Computed values

PET-OMAD-S (machine-learned potential) run on WAlO4 [Cmmm], [010] axis strained uniaxially by -0.75% finished: volume = 9.9 Å³/atom; vs experimental value: unstrained WAlO4 (C2/m): volume 9.78 Å³/atom (diffraction)
r2SCAN run on LiCd2GaS4 [I-4], under biaxial strain of +1.5% in the (001) plane finished: volume = 22.7 Å³/atom
PBEsol run on YScCu2Te4 [P2/m] finished: volume = 26.0 Å³/atom
r2SCAN+rVV10 run on C2H6Hg [P21/c], at 1.5 GPa finished: volume = 9.3 Å³/atom
GFN1-xTB (tight binding) run on Ti3C2N [Immm], at a pressure of 3 GPa finished: volume = 9.5 Å³/atom
PBEsol run on Ni2RuTaO6 [R3] finished: volume = 10.2 Å³/atom
PBEsol run on Ga3AlN2As2 [Pm] finished: volume = 16.1 Å³/atom
LDA run on C7H6N4S [P-1], at a pressure of 1.5 GPa finished: volume = 9.1 Å³/atom; vs experimental value: C7H6N4S (P-1) at ambient pressure: volume 11.13 Å³/atom (100 K, diffraction)
PET-OMAD-S (machine-learned potential) run on ScAuIn5 [P4/mmm], [001] axis strained uniaxially by -1% finished: volume = 22.8 Å³/atom
PBEsol run on GeAl2S4 [C2/m] finished: volume = 18.8 Å³/atom
PBEsol run on Ce3Pt4Ge2Si2 [Immm], at a pressure of 6 GPa finished: volume = 18.3 Å³/atom
r2SCAN run on Zn2GaAl3O8 [Cm] finished: volume = 9.9 Å³/atom